DFT results

According to GGA-PBEsol, KZr5Se6 (P-6m2) has a volume of 20.8 Å³ per atom.

At the r²SCAN level, TlBa6Lu2Ta3O18 (I4/m) shows a volume of 14.8 Å³ per atom.

According to r2SCAN+rVV10, GeSi7 (P63mc) has a volume of 20.3 Å³ per atom.

At the r²SCAN level, ThAgAsO (R-3m) shows a volume of 19.7 Å³ per atom.

According to r²SCAN, Tc3NiPd2 (P63/mmc) has a volume of 13.8 Å³ per atom.

At the r²SCAN level, Pt6PbSn (Fm-3m) shows a volume of 16.7 Å³ per atom.

According to GGA-PBEsol, Ba3GeO (Pnma) has a volume of 29.8 Å³ per atom.

At the r2SCAN+rVV10 level, NdAsSe (P21/m) shows a volume of 24.1 Å³ per atom.

According to r²SCAN, TlBa7V16O40(SeO3)8 (Pm) has a volume of 14.2 Å³ per atom.

At the r²SCAN level, Li3Fe4Ir8Si (Pm-3m) shows a volume of 12.8 Å³ per atom.

At the r²SCAN level, BaPd (P63/mmc) shows a volume of 38.8 Å³ per atom.

According to r²SCAN, Li2Mg2Nb5Ir5Zn4Ga2 (Imm2) has a volume of 14.8 Å³ per atom.

According to r²SCAN, Li2Pt3As (R-3m) has a volume of 16.2 Å³ per atom.

At the r²SCAN level, MgZn4S5 (P3m1) shows a volume of 20.2 Å³ per atom.

According to r2SCAN+rVV10, CuAlP4 (P41) has a volume of 18.8 Å³ per atom.

At the r²SCAN level, NaTlF2 (Cmcm) (spin polarisation off) shows a volume of 23.3 Å³ per atom.

According to r2SCAN+rVV10, Ge2TeSe (R-3m) has a volume of 24.0 Å³ per atom.

At the r2SCAN+rVV10 level, Rb(HNO3)2(NO3) (P1) shows a volume of 12.7 Å³ per atom.

At the r²SCAN level, La2Ac3Ni2Pd2In (P2/m) shows a volume of 26.9 Å³ per atom.

According to r²SCAN, Fe4GaTe (P-62m) has a volume of 16.9 Å³ per atom.

According to r²SCAN, WRe (C2/m) has a volume of 15.4 Å³ per atom.

According to r2SCAN+rVV10, Sr4Hf3Si(BO3)8 (R-3) has a volume of 11.5 Å³ per atom.

At the GGA-PBEsol level, Y3Al (Pm-3m) shows a volume of 26.2 Å³ per atom.

According to r2SCAN+rVV10, Ba2AgP (Fm-3m) has a volume of 30.4 Å³ per atom.

At the r²SCAN level, Zr2Ti2N3 (R-3m) shows a volume of 12.3 Å³ per atom.

At the r²SCAN level, Sr3GeO4(O2) (Pbcn) shows a volume of 14.9 Å³ per atom.

According to r²SCAN, Ag7MnTiV7O8F32 (P1) has a volume of 12.9 Å³ per atom.

According to r²SCAN, SmN (Fm-3m) (spin polarisation off) has a volume of 16.1 Å³ per atom. Experimentally, SmN (Fm-3m) has a volume of 15.89 Å³/atom (diffraction).

According to r2SCAN+U, γ′-V2O5 has a volume of 13.8 Å³ per atom. As measured, V2O5 (Pmmn) has a volume of 12.65 Å³/atom (diffraction).

At the r²SCAN level, CuAsTe (Pnma) shows a volume of 24.7 Å³ per atom.

At the r2SCAN+rVV10 level, anti-Ruddlesden-Popper Ca4Sb2O shows a volume of 25.2 Å³ per atom. Measurements on it find a volume of 25.53 Å³/atom (diffraction).

According to r2SCAN+rVV10, Ti14V8SiCH3Se42 (P3) has a volume of 21.3 Å³ per atom.